{"compound": "BaFe2P4", "space_group": "I4/mmm", "method": "r2SCAN", "ΔHf [eV atom⁻¹]": -0.6}
{"compound": "Al1 Ni3 Sn1", "space_group": "P2_1/c", "method": "r2SCAN", "ΔHf [eV atom⁻¹]": -0.4}
{"compound": "La5 Mn3 N8", "space_group": "P4/mmm", "method": "r2SCAN", "magnetic moment [Bohr magnetons per atom]": 0.0}
{"compound": "Be1 Co2", "space_group": "I4/mcm", "system": "(001) face", "method": "r2SCAN", "E_surf [J/m^2]": 2.8}
{"compound": "Hf1 O6 Ti2", "space_group": "P2_1/c", "method": "r2SCAN", "average volume per atom [Å^3/atom]": 11}
{"compound": "LaSnTaO6", "space_group": "P21/c", "method": "r2SCAN+rVV10", "average volume per atom [Å^3/atom]": 13}
{"compound": "SmCo2Be2", "space_group": "I4/mmm", "system": "(103) surface", "method": "r2SCAN", "workfunction [eV]": 3.8}
{"compound": "Bi2MgO6", "space_group": "P42/mnm", "method": "HSE06", "calculated smallest direct band-gap energy Eg,dir [eV]": 1.04, "experiment": "band gap = 1.66 eV (trirutile, powder, UV-Vis diffuse reflectance)"}
{"compound": "Al1 F1 Se5 Sn2", "space_group": "Cm", "method": "r2SCAN+rVV10", "ΔHf [eV atom⁻¹]": -1.0}
{"compound": "Br5 Gd1 Lu1 Ru1 Y2", "space_group": "P1", "method": "r2SCAN", "ΔHf [eV atom⁻¹]": -1.6}
{"compound": "Cr1 Hf1 Sn2", "space_group": "Pmma", "system": "no spin", "method": "r2SCAN", "mass density [g/cm³]": 8.80, "cohesion energy [eV atom⁻¹]": 3.64, "total DOS at the Fermi energy [per eV per atom]": 1.117}
{"compound": "Ti2RuO6", "space_group": "P21/c", "method": "r2SCAN", "maximum on-site magnetic moment [Bohr magnetons]": 0.93, "magnetic polarization J [T]": 0.00, "magnitude of the spin polarisation P at the Fermi energy [%]": 0.00, "min(E_non-FM) − EFM [meV per magnetic atom]": -70}